Simulation summary

Compound; Space group; Case; experiment; Method; Remark; Volume [Å³ per atom]
AuS2Sb; P3m1, No. 156; pressurized to 1 GPa; -; PW91; -; 26.2
carbon; R-3, No. 148; -; C (Fd-3m): volume 5.67 Å³/atom (diffraction); PBEsol; -; 5.5
F4HgRb2; I4/mmm, No. 139; -; -; SevenNet-0+D3(BJ) (machine-learned potential); -; 21.1
MoNb3S7Se; P3m1, No. 156; -; -; GFN1-xTB (tight binding); doubtful: it relaxed to a cell whose proportions differ from the given one's by over 8%; 16.7
cubic perovskite potassium metaniobate; -; -; KNbO3 (P4mm): volume 12.98 Å³/atom (diffraction); PBE; -; 13.0
Ge4S3Se5; C2, No. 5; biaxially strained by -2% in the (001) plane; -; PBE; -; 27.1
In2SSe; R3m, No. 160; -; -; r2SCAN+D3(BJ); -; 28.0
wurtzite indium mononitride; -; biaxially strained by -1.2% in the (11-20) plane; unstrained InN (P63mc): volume 15.39 Å³/atom (diffraction); MACE-MPA-0 (machine-learned potential); -; 15.9
Ba2HfO6Zr; P4/mmm, No. 123; -; -; r2SCAN; -; 14.7
MoAl5; P6322; -1% uniaxial strain along [0001]; unstrained MoAl5 (P6322): volume 15.43 Å³/atom (diffraction); r2SCAN; -; 15.0
Al3AsPSb; Cm, No. 8; -; -; PET-OMat-S+D3(BJ) (machine-learned potential); -; 23.8
HgSe2Zn; P2, No. 3; -; -; MACE-MPA-0 (machine-learned potential); -; 24.3
ZnGa2S4; C2; -; -; PBEsol; -; 20.6
Al2SSe; R3m, No. 160; -; -; PBE+D3(BJ); -; 22.9
Fe3P4Pt3Sc; Amm2, No. 38; magnetic moments reversed on every other (001) plane; -; PBE; -; 13.5
AlGa2Sb3; I-4m2, No. 119; biaxially strained by -2% in the (001) plane; -; PBEsol; -; 28.2
AgIn; P-6m2; -; -; PBEsol; -; 19.8
FeMnNi3Pd3; P-4m2, No. 115; -; -; PBEsol; -; 12.5
HfS6Zr2; P-3m1, No. 164; -; -; PBEsol; -; 18.4
cubic cobaltosic oxide; -; -; volume 9.37 Å³/atom (diffraction); PBEsol; not the ground state; 9.1
rhombohedral elemental antimony; R-3m, No. 166; -; volume 29.96 Å³/atom (4 K, diffraction); PBE; -; 32.4
Ga2InLuO6; P-3m1, No. 164; -; -; SevenNet-0+D3(BJ) (machine-learned potential); -; 11.8
copper indium selenide; Pmn2_1, No. 31; biaxially strained by +2% in the (010) plane; unstrained CuInSe2 (I-42d): volume 24.26 Å³/atom (diffraction); SevenNet-l3i5 (machine-learned potential); -; 26.2
luzonite AlAs4Ga3; P-43m, No. 215; pressurized to 6 GPa; -; PBE; -; 22.1